Computed values

## alpha-bismuth selenide, uniaxially strained by -1% along [11-20]
rev-vdW-DF2 results
volume: 28.9 Å³ per atom
experiment: unstrained Bi2Se3 (R-3m): volume 28.38 Å³/atom (diffraction)

## lithium hexafluorohafnate (Li$_2$HfF$_6$) [P-31m]
DFT (PBEsol) results
lowest optical phonon at the zone centre (negative if imaginary): 152.9 cm⁻¹
mean electronic relative permittivity: 2.330
long-wavelength refractive index (mean over directions): 1.526
birefringence (extraordinary less ordinary index): 0.009

## C$_6$H$_8$N$_2$O$_2$Se [P2$_1$/c], cell parameters taken from C$_6$H$_8$N$_2$O$_2$S
HSE06+D3(BJ) results
remark: doubtful
hole mass (harmonic mean over directions): 4.140 m_e

## TaPt3 [I4/mmm]
DFT (PBEsol) results
bulk modulus: 290 GPa